DFT results

Crystal, Symmetry, Case, Method, Remark, Result, expt.
Ba3SrH6N2Se12, P-6, "S substituting for Se (2-fold site), 1 in 12", SCAN, doubtful: it includes the strain energy of another functional's geometry, substitutional energy -0.3 eV, -
Ga2SeS, P-6m2, -, DFT (LDA), -, cell volume per atom 22 Å3/atom, -
Pb2SO, -, sheet, SevenNet-l3i5 (machine-learned potential), doubtful: the cell and its end members may not have kept one structure, enthalpy of mixing from the two-dimensional end members PbO and PbS of the same structure type 262.0 meV/atom, -
(111) antifluorite K₂S surface, -, 8.5 Å slab, DFT-r2SCAN, -, valence band maximum below the vacuum level 3.3 eV, -
(110) rutile TiO₂ surface, -, 6.5 Å slab, SevenNet-l3i5 (machine-learned potential), -, E_surf 0.3 J/m2, "TiO2 (rutile, P42/mnm): mean surface energy 2.2 J/m² (anhydrous surface)"
AlN (aluminum nitride), Fm3̄m, -, DFT-PBE, -, cell volume per atom 8 Å3/atom, AlN (P63mc): volume 10.43 Å³/atom (diffraction)
Ti₂Zr₃Al intermetallic, R32, "neutral Ti_Zr defect, 24 atoms per supercell", DFT-PBEsol, -, average outward displacement of the defect's nearest neighbors -0.043 angstrom; max. displacement of host atoms 0.070 angstrom, -
AgSiF₆, P1̄, "2D sheet, 2 monolayers", PBE+D3(BJ), -, energy of cleavage 0.4 J/m2, -
Li₂TaNbO₆ (lithium tantalum niobium oxide), Amm2, -, MACE-MPA-0 (machine-learned potential), -, ΔE_f -2.6 eV per atom, -
InGaAl2O6, Cm, -, DFT (LDA), doubtful: it includes the strain energy of another functional's geometry, ΔE_f -2.5 eV per atom, -
FeS₂ (iron sulfide), -, "slab cut parallel to the (001) plane, ≈8 Å thick, S → Te substitution at the outermost S sites", DFT-r2SCAN, -, valence band maximum below the vacuum level 4.6 eV, -
Ir2PtNiSi4, Pm, -, DFT-PBEsol, -, cell volume per atom 14 Å3/atom, -